Calculated properties

Within DFT-r2SCAN, TiRhAs in Pnma is found to have an a-axis lattice constant of 6.363 Å, a b-axis lattice constant of 3.812 Å and a lattice parameter c of 7.391 Å. As measured, it has a = 6.334, b = 3.816, c = 7.388 Å (diffraction, on the paper's own axes). The (100) surface of HfNb6Mo2 in C2/m (9.8 Å film) was studied in DFT-r2SCAN, where its mean density of states in a window of roughly ±0.2 eV centred on EF equals 1.101 states/eV per atom. Within DFT (LDA), the (100) surface of CoRuSi2Ti2 in No. 31 (7.6 Å thick film) (remark: doubtful: it includes the strain energy of another functional's geometry) is found to have a surface energy per unit area of 2.77 J/m². Within rVV10, S-site As (site 6 of 8) in S8Sn3Ti in No. 156 (substitution level 1/24) (remark: doubtful: the moment doesn't fit the electron count, so bands are partly filled on this k-mesh) is found to have a net spin magnetic moment per cell of 0.750 Bohr magnetons and a maximum site-projected spin moment of 0.198 Bohr magnetons. Rb-site K (site 1 of 2) in RbSe in No. 157 (substitution level 1/18) was studied in DFT-PBEsol, where its substitutional energy equals 0.00 eV. The (010) surface of CaNi2P4 in Fddd (6.9 Å film) was studied in optPBE-vdW, where its mean density of states in a window of roughly ±0.2 eV centred on EF equals 0.392 states/eV per atom. The (100) surface of CHfN2Nb2 in No. 107 (9.4 Å thick film) was studied in DFT-HSE06 (remark: doubtful: it includes the strain energy of another functional's geometry), where its surface energy per unit area equals 2.86 J/m². The (110) surface of half-Heusler BiNiZr (11.0 Å thick film) was studied in DFT-PBEsol, where its theoretical energy gap equals 0.00 eV. Within DFT-HSE06, Cu4S6SeSi2TeZn2 in No. 6 (remark: doubtful: it includes the strain energy of another functional's geometry) is found to have an energy of mixing ΔE_mix (reference states: Cu2ZnSiS3Te and Cu2ZnSiS3Se, both in space group Cc) of 0.272 meV/atom. Within DFT-HSE06, O-site P (next to 2 Al and 2 Mg) in calcium titanate-type Al2MgO4 (substitution level 1/40) is found to have a theoretical largest gap near EF of 2.417 eV, a theoretical occupied-unoccupied gap of 2.417 eV, a net spin magnetic moment per cell of 1 Bohr magnetons and a maximum site-projected spin moment of 0.408 Bohr magnetons. Within DFT-r2SCAN, the (100) surface of GaIrZr4 in No. 97 (6.6 Å thick film) is found to have a vacuum work function of 3.39 eV. Within BEEF-vdW, Si substituting for Al (site 1 of 5) in NiAg4Al5 in Pm (1 in 20) is found to have a mean density of states in a window of roughly ±0.4 eV centred on EF of 0.311 states/eV per atom. Within DFT-PBEsol, a neutral Ta-on-Zr antisite in ZrTa2C3 in C2/c (36-atom cell) is found to have a mean density of states in a window of roughly ±0.4 eV centred on EF of 0.291 states/eV per atom. The (11-20) surface of YHfPt4Ga2 in P-6m2 (8.6 Å film) was studied in DFT-r2SCAN, where its vacuum work function equals 4.31 eV. Within r2SCAN+SOC, a neutral Pd-site vacancy (8-fold site) in Hf3Pd2Ti in No. 99 (24-atom host supercell, chemical potentials taken from the elemental phases) (remark: doubtful: it includes the strain energy of another functional's geometry) is found to have a formation energy E_f of 2.51 eV. Within DFT (LDA), the (11-20) surface of Ca2Cu3 in P-3m1 (8.2 Å film) (remark: doubtful: it includes the strain energy of another functional's geometry) is found to have a surface energy per unit area of 0.97 J/m².